[r2SCAN] Ca1 Cu4 Mg1 P4 Sr2 (C2/m): calculated E_gap = 0.00 eV
[PBEsol] Hg1 N2 (C2/m), under 0.5 GPa: cell parameter a = 3.353 Å, length of lattice vector b = 5.574 Å, unit cell dimension c = 7.261 Å, crystallographic density D_x = 5.615 g/cc, mean nearest-neighbor separation = 1.819 Å, shortest bond length from Hg to its first coordination sphere = 3.253 Å
[LDA] Ag1 As1 F4 (P4/mmm): calculated E_gap = 1.24 eV
[HSE06] Pb4 Se3 Sn1 Te2 (I4mm), +2% biaxial strain parallel to (001), zero out-of-plane strain: calculated E_g (direct) = 0.806 eV, E_strain = 8.891 meV per atom, mean biaxial stress (tension positive) = 2.176 GPa
[PBEsol] Au1 Ni3 Sn2 (P6/mmm), P6/mmm-ordered, unlike-pair fraction 33%: ΔE_f = -0.18 eV atom⁻¹
[AM05] Al1 As3 In3 N1 (P3m1), +2.4% isotropic strain within the (0001) plane: calculated E_gap = 0.00 eV
[PBEsol] Al5PAs4 (Imm2): VRH shear modulus G = 40.65 GPa, isotropic Young's modulus in the Voigt–Reuss–Hill (VRH) scheme = 103.3 GPa, Poisson's ratio (Hill) = 0.271, empirical-model Hv = 6.138 GPa, polycrystalline longitudinal elastic wave velocity v_l = 6.120 km/s
[PBEsol] Br1 Cs1 I1 Rb1 (P4/mmm), under uniaxial strain of -2% in the [100] direction: mean atomic volume = 48.3 Å3/atom
[PBEsol] lead iron tantalate (P4/mmm) (remark: not the ground state): ΔE_f = -1.84 eV atom⁻¹
[LDA] Hf3NbC3N (Amm2): electronic DOS in a window of about ±0.2 eV centered on the Fermi energy = 0.278 states/eV per atom
[HSE06] Bi2 F1 In1 O4 (C2/m), +0.8% isotropic strain within the (001) plane: calculated E_g (direct) = 3.421 eV, median optical transition energy = 7.534 eV
[TASK] C5H4N2O3Se2 (P-1) (remark: doubtful): hole eff. mass (directional harmonic avg.) = 3.040 m0
[r2SCAN] Co5Cu2Al7 (Cmmm): magnetic moment = 0.22 μB/atom
[HSE06+D3] At1 Br2 F1 (Cmc2_1) (remark: doubtful: it relaxed to a cell whose proportions differ from the given one's by over 8%): mean atomic volume = 31.5 Å3/atom
[r²SCAN+D3(BJ)] CdI2-type SiS2 (P-3m1), +6.75% shear strain between [0001] and [1-100]: E_strain = 2.076 meV per atom, tangential stress = 0.460 GPa
[LDA] body-centered cubic rubidium: mean atomic volume = 77.5 Å3/atom [experiment: volume 88.70 Å³/atom (90 K, diffraction)]